Al₈Se₇S (space group P3m1)
functional: HSE06@PBE
calculated band gap: 1.86 eV

Sn₂CdMgO₄ (space group P4mm)
functional: rev-vdW-DF2
m_e*: 0.51 m0

YInN₂ (space group R3m)
functional: WC
formation enthalpy: -0.94 eV/atom

Bi2InSbTe6, sheet
functional: DFT-PBEsol
remark: doubtful
E_vac − E_VBM: 5.19 eV

Al₂GaBSb₄ (space group Pm)
functional: MACE-MPA-0+D3(BJ) (machine-learned potential)
lowest ω_opt(Γ) (< 0 if imaginary): 49.61 cm^-1

Ga₄In₂N₃As₃ (space group P3m1)
functional: DFT-PBE
V/N: 17.7 Å³ per atom

Zn₆Co₇Ge₂ (space group Fd3̄m)
functional: DFT-PBE
formation enthalpy: -0.05 eV/atom

nickel (space group Im3̄m)
functional: DFT-PBE
near-Fermi-level density of states (DOS, window half-width ≈ 0.2 eV): 1.628 states/eV per atom
⟨v_F⟩: 2.703 10⁵ m/s
spin polarization near E_F: -69.13 %
maximum local spin moment: 0.613 μ_B
expt.: Ni (Fm-3m): ordered moment 0.6 μB (for Ni, reduced to saturation at 0 K)

Al₂GaSb₃ (space group P3m1)
functional: DFT-PBE
V/N: 30.3 Å³ per atom

Sc₂BiLuO₆ (space group P4/mmm)
functional: MACE-MPA-0 (machine-learned potential)
remark: without LO-TO splitting
ω_max(Γ): 786 cm^-1

Sn₂Li₂C₃ (space group R3m)
functional: DFT-PBEsol
lattice parameter a: 3.493 angstrom
c-axis lattice parameter: 27.56 angstrom
ρ: 4.915 g/cc
mean NN distance: 2.160 angstrom
d_min(Li–first shell): 2.162 angstrom
longest Li–neighbour distance in the first coordination sphere: 2.440 angstrom

Lu2ScIn9 (space group P-3m1), -1.6% biaxial strain in the (11-20) plane
functional: DFT-PBE
remark: doubtful
E_strain: 4.132 meV per atom

AlInCu₂Se₄ (space group P3̄m1), +0.75% uniaxial strain along [11-20]
functional: DFT (LDA)
V/N: 23.3 Å³ per atom

HgMn₃STe₃ (space group P3m1)
functional: DFT-PBEsol
ρ: 5.644 g/cc
mean NN distance: 2.589 angstrom
lattice parameter a: 4.340 angstrom
c-axis lattice parameter: 14.07 angstrom
d_avg (Mn site to first-shell neighbours): 2.602 angstrom

Ga₄B₂N₃As₃ (space group Cm)
functional: DFT (r2SCAN)
d_avg (As site to first-shell neighbours): 2.749 angstrom

SnSi4C5 (space group P3m1)
functional: MACE-MPA-0+D3(BJ) (machine-learned potential)
formation enthalpy: -0.03 eV/atom